Simulation summary

With r2SCAN, we obtain for CdAsP (space group I212121) a unit cell dimension a of 4.600 angstrom, a unit-cell edge length b of 7.624 angstrom, a c-axis lattice parameter of 8.170 angstrom, a density of 5.061 g/cm^3 and an average nearest-neighbor distance of 2.426 angstrom.

Calculations on Pb (space group Pm-3n) with r2SCAN yield a density of 10.78 g/cm^3, an average nearest-neighbor distance of 3.266 angstrom, a unit cell dimension a of 6.344 angstrom and an average distance from the Pb site to its first coordination shell of 3.655 angstrom. Experiment gives Pb (Fm-3m) a density of 11.34 g/cm³ (at STP).

With r2SCAN+D3(BJ), we obtain for LiSbO2 (space group P4/nmm) an electron effective mass of 0.29 m₀.

With MACE-MPA-0 (machine-learned potential), we obtain for Cd4MgSe2Te3 (space group R3m) a mean atomic volume of 33.7 Å^3/atom.

Calculations on NiRu7 (space group Fm-3m) with HSE06 (remark: doubtful) yield an electronic DOS in a window of about ±0.2 eV centered on the Fermi energy of 0.574 states/eV per atom.

With HSE06, we obtain for tetragonal calcium titanate perovskite (+1.5% shear strain between [100] and [001]) a calculated minimum direct band gap of 3.831 eV, an elastic strain energy of 0.931 meV atom⁻¹ and a τ of 1.840 GPa. As measured, unstrained CaTiO3 (orthorhombic perovskite, Pnma) has a smallest direct gap of 3.5 eV (Gamma-Gamma, approximate).

Calculations on Zn5CdS6 (space group R3) (+4.5% uniaxial strain along [11-20]) with mBJ yield a calculated minimum direct band gap of 3.333 eV.

With PBE0, we obtain for selenium dioxide (SeO2) (space group Pmc21) (-1.5% biaxial strain in the (100) plane) a calculated band-gap energy of 5.88 eV.

Calculations on Ta2Co6B (space group Fm-3m) (spins ferromagnetic) with MS-B86bl yield an electronic DOS in a window of about ±0.2 eV centered on the Fermi energy of 0.441 states/eV per atom, a spin polarisation near the Fermi level of -77.84 % and a maximum local spin moment of 0.224 μ_B.

Calculations on Al4In2AsPSb4 (space group Cm) (+1.12% shear strain between [001] and [010]) with r2SCAN yield an average nearest-neighbor distance of 2.606 angstrom, a shortest bond length from Al to its first coordination sphere of 2.515 angstrom and a maximum first-shell Al–neighbour separation r_max of 2.679 angstrom.

With PBEsol, we obtain for BaSb3 (space group P21/c) (-2.4% biaxial strain in the (001) plane) an elastic strain energy of 6.049 meV atom⁻¹ and a mean in-plane normal stress in the tension-positive convention of -1.136 GPa.

Calculations on SiCl4 (space group I-43m) (at 1 GPa) with MN15-L yield a calculated minimum direct band gap of 6.577 eV.

Calculations on Ti2CoTe4 (space group C2/m) with r2SCAN+rVV10 yield a formation energy of -0.59 eV/atom.

Calculations on Al5Ag3 (space group Pmmm) with r2SCAN yield a mean atomic volume of 16.5 Å^3/atom.

Calculations on LuCoC2 (space group P4/nmm) with r2SCAN yield an elastic stiffness c33 of 405.4 GPa, an elastic stiffness c44 of 86.81 GPa, a νH of 0.268, an aggregate compressional wave velocity VP of 5.992 km/s, a polycrystalline transverse sound velocity of 3.375 km/s and a θD from elastic constants of 507.9 K. Experimentally, LuCoC2 (orthorhombic CeNiC2-type, Amm2) has a Debye temperature of 444 K (calorimetric, low temperature specific heat).

With PBEsol, we obtain for LiRhSi2 (space group P21/m) a mean atomic volume of 14.0 Å^3/atom.

Calculations on Zr5S8 (space group R-3m) with LDA (remark: doubtful: it includes the strain energy of another functional's geometry) yield a formation energy of -1.81 eV/atom.

Calculations on L21 Co2MnGe (-2% biaxial strain in the (111) plane) with HSE06 yield a calculated band-gap energy of 0.00 eV. In the lab, unstrained Co2MnGe (L21 Heusler, Fm-3m) shows a band gap of 0 eV (metallic, no gap).

Calculations on Na2CsPO4 (space group I-42m) with PET-MAD-S 1.6 (machine-learned potential) yield a bulk modulus B0 of 51 GPa.

With HSE06+D3(BJ), we obtain for zirconium triselenide (ZrSe3) (space group P21/m) (+1% biaxial strain in the (001) plane) a calculated band-gap energy of 1.19 eV. Experimentally, unstrained ZrSe3 (ZrSe3 type, P21/m) has an optical gap of 1.25 eV.

With HSE06, we obtain for PbSr5Se6 (space group P-31m) a calculated minimum direct band gap of 3.240 eV and a reciprocal of the direction-averaged inverse hole effective mass of 0.569 m₀.

With PBEsol0, we obtain for Cd3BeTeS3 (space group Amm2) (on the lattice of BeHg3TeS3) a calculated band-gap energy of 2.50 eV.

With PBEsol, we obtain for CuIrRuNb (space group Pmmm) an electronic DOS in a window of about ±0.2 eV centered on the Fermi energy of 0.899 states/eV per atom and a Fermi velocity averaged over the Fermi surface of 2.922 10⁵ m/s.

With LDA, we obtain for CH4N2O (space group P21212) (at 0.5 GPa) a mean atomic volume of 7.2 Å^3/atom.

With DD-PBE0, we obtain for ScAgHfS4 (space group Imma) (-3% uniaxial strain along [010]) a calculated minimum direct band gap of 1.418 eV.

Calculations on CdSn2Pb3Te6 (space group C2/m) (at 0.5 GPa) with r2SCAN yield a mean atomic volume of 32.5 Å^3/atom.

With HSE06, we obtain for LiFeHfSnO6 (space group R3) (remark: not the ground state) a density of 6.744 g/cm^3, an average nearest-neighbor distance of 2.017 angstrom, a unit cell dimension a of 5.281 angstrom, a c-axis lattice parameter of 13.94 angstrom and a ⟨dNN⟩ (Sn site, 3-fold coordination) of 2.018 angstrom.

Calculations on Ti2ZnMg3Si2O12 (space group P1) with LAK yield a mean atomic volume of 11.2 Å^3/atom.

Calculations on Cd4Pt (space group Ccce) with PBEsol (remark: doubtful) yield a density of 9.345 g/cm^3.

With LDA, we obtain for Pt4Ni3PdAu4Al4 (space group I4mm) (on the lattice of Pt4Ni3PdAu4Ga4) an electronic DOS in a window of about ±0.4 eV centered on the Fermi energy of 0.368 states/eV per atom.

Calculations on antimony (Sb) (space group Cmmm) with PBEsol yield a mean atomic volume of 28.7 Å^3/atom. Experiment gives Sb (R-3m) a volume of 30.21 Å³/atom (299 K, diffraction).

Calculations on AuCu3-type Pd3Sc with LDA yield an electronic DOS in a window of about ±0.4 eV centered on the Fermi energy of 0.699 states/eV per atom.